Simulation summary

We ran HSE06 on Ag<sub>2</sub>Ga<sub>2</sub>AlO<sub>5</sub>(OH) (space group P2<sub>1</sub>/m) and found that its calculated minimum direct band gap is 2.93 eV and its calculated E<sub>g</sub> (with SOC) is 2.88 eV.
When ZnHfN<sub>2</sub> (space group P3m1) is calculated with HSE06, the calculated minimum direct band gap is 3.73 eV and the calculated E<sub>g</sub> (with SOC) is 3.30 eV.
We ran HSE06 on Gd<sub>3</sub>Bi<sub>2</sub>O<sub>8</sub> (space group Cm) and found that its calculated minimum direct band gap is 0.82 eV.
We ran HSE06 on Gd<sub>4</sub>Si<sub>3</sub>O<sub>12</sub> (space group R3) and found that its calculated minimum direct band gap is 6.55 eV, its mass density is 6.10 g/cm3 and its energy above the convex hull of competing phases is 52 meV per atom. Measurements on Gd4Si3O12 (hexagonal, P63/m) find a density of 6.29 g/cm³.
When ilmenite-type ZnGeO<sub>3</sub> is calculated with HSE06, the calculated minimum direct band gap is 4.64 eV.
When trippkeite (CuAs<sub>2</sub>O<sub>4</sub>) is calculated with HSE06, the calculated minimum direct band gap is 3.83 eV.
When corundum-type V<sub>2</sub>O<sub>3</sub> (space group R-3c) is calculated with HSE06, the calculated minimum direct band gap is 2.15 eV, the mass density is 4.95 g/cm3 and the energy above the convex hull of competing phases is 7 meV per atom. As measured, it has a density of 4.87 g/cm³ (293 K). As measured, V2O3 (C2/c) has a band gap of 0.6 eV (at an unstated temperature).
We ran r²SCANh on beta-BaZn<sub>2</sub>As<sub>2</sub> (space group I4/mmm) and found that its calculated minimum direct band gap is 0.98 eV, its mass density is 6.02 g/cm3 and its energy above the convex hull of competing phases is 25 meV per atom.
When Ca<sub>4</sub>Ga<sub>2</sub>As<sub>2</sub>S<sub>3</sub> (space group R-3m) is calculated with HSE06, the calculated minimum direct band gap is 1.63 eV and the calculated E<sub>g</sub> (with SOC) is 1.42 eV.
We ran HSE06 on CdSc2SeS3 (space group R-3m) and found that its calculated minimum direct band gap is 1.73 eV.
When KGaSiSe<sub>4</sub> (space group I222) is calculated with HSE06, the calculated minimum direct band gap is 2.93 eV.
When Bi<sub>3</sub>InTe<sub>6</sub> (space group R3m) is calculated with HSE06, the calculated minimum direct band gap is 0.96 eV.
We ran r²SCAN on BiGeSbO<sub>6</sub> (space group P312) and found that its calculated minimum direct band gap is 3.45 eV.
We ran HSE06+D3 on BaIn<sub>2</sub>SiSe<sub>2</sub>S<sub>4</sub> (space group P3<sub>1</sub>) and found that its calculated minimum direct band gap is 3.01 eV, its calculated E<sub>g</sub> (with SOC) is 2.99 eV, its mass density is 4.52 g/cm3 and its energy above the convex hull of competing phases is 34 meV per atom.
We ran HSE06 on Ga<sub>2</sub>Al<sub>4</sub>O<sub>9</sub> (space group P-3c1) and found that its calculated minimum direct band gap is 6.68 eV.
When CuTcO<sub>4</sub> (space group Cmcm) is calculated with HSE06, the calculated minimum direct band gap is 1.12 eV.